Calculated properties

According to HSE06, the neutral point defect Pd_Pt (site 2 of 4) in Pt9Pd2Au in P4/mmm (24-atom host supercell, chemical potentials taken from the elemental phases) (remark: doubtful: it includes the strain energy of another functional's geometry) has a formation energy E_f of -0.05 eV.
At the r2SCAN+SOC level, the (101) surface plane of YAu4Sn in P4/mmm (13.5 Å thick film) shows a mean density of states in a window of roughly ±0.2 eV centred on E_F of 0.373 states/eV per atom.
At the MACE-MPA-0 (machine-learned potential) level, Cu2AgInP2O8 in C2/m shows an enthalpy of formation of -1.60 eV/atom.
Experiment gives undoped ZnSe (wurtzite, P63mc) a band gap of 2.83 eV (300 K, direct). At the HISS level, Si substituting for Se in wurtzite ZnSe in P63mc (1 in 18) shows a calculated largest energy gap near the Fermi level of 1.004 eV, a calculated electronic gap between occupied and empty levels of 0.994 eV, a net magnetic moment of the simulation cell (spin only) of 2 μ_B and a maximum spin magnetic moment on a single atom of 0.525 μ_B.
At the GGA-PBEsol level, the neutral point defect H_i in RuPt2 in I4/mmm (27 atoms per supercell) shows a mean density of states in a window of roughly ±0.4 eV centred on E_F of 1.291 states/eV per atom.
According to GGA-PBEsol, the point defect Pt_Au in La2AuGe in P4/mmm (1/8 substitution) has a substitution energy of -0.44 eV.
At the SOGGA11 level, a neutral Sb vacancy in Y5Sb3 in P63/mcm (32-atom cell) shows a mean density of states in a window of roughly ±0.4 eV centred on E_F of 0.892 states/eV per atom.
According to r²SCAN, Pb3CdS2Te2 in Pm has an enthalpy of formation of -0.55 eV/atom.
According to GGA-PBEsol, the (001) surface plane of BaPdSn in P213 (3.5 Å thick film) has a ⟨d_NN⟩ of 2.717 Å, a distance between the top and bottom atomic planes of the slab of 2.101 Å and a minimum distance between any two atoms of 2.561 Å.
Measurements on Li2ZrF6 (P-31m) find a volume of 11.09 Å³/atom (diffraction). According to GGA-PBEsol, trigonal Li2ZrF6 has an atomic volume of 11.1 Å^3/atom.
According to GGA-PBEsol, the point defect C_As (next to 2 B) in In2GaBAs4 in Pmm2 (1/16 substitution) has a calculated electronic gap between occupied and empty levels of 0.000 eV.
According to HISS, a neutral La vacancy in La2Cu3AuAs4 in P-4m2 (40-atom cell) has a mean density of states in a window of roughly ±0.4 eV centred on E_F of 0.175 states/eV per atom.